Calculated properties

With DFT-r2SCAN, we obtain for CsHfF$_{5}$ (Cm) a cell volume per atom of 16.7 Å^3/atom.
With r2SCAN+rVV10, we obtain for Nb$_{6}$C$_{3}$P$_{2}$Cl$_{2}$ (P$\bar{3}$m1) a cell volume per atom of 14.8 Å^3/atom.
Calculations on MgIn$_{3}$ (Pm$\bar{3}$m) with DFT-r2SCAN yield a cell volume per atom of 24.3 Å^3/atom.
With DFT-r2SCAN, we obtain for germanium difluoride (P2$_{1}$2$_{1}$2$_{1}$) a cell volume per atom of 16.3 Å^3/atom. As measured, GeF2 (P212121) has a volume of 16.73 Å³/atom (diffraction).
Calculations on Ba$_{3}$Sr$_{2}$Ge$_{3}$ (I4cm) with DFT-r2SCAN yield a cell volume per atom of 36.0 Å^3/atom.
With r2SCAN+rVV10, we obtain for InAlHfS$_{5}$ (P$\bar{3}$m1) a cell volume per atom of 22.3 Å^3/atom.
With DFT-r2SCAN, we obtain for barium titanium borate (R$\bar{3}$m) a cell volume per atom of 11.9 Å^3/atom. As measured, BaTi(BO3)2 (R-3) has a volume of 11.92 Å³/atom (diffraction).
With HSE06+D3, we obtain for anti-PbCl2-type caesium selenide a cell volume per atom of 41.1 Å^3/atom.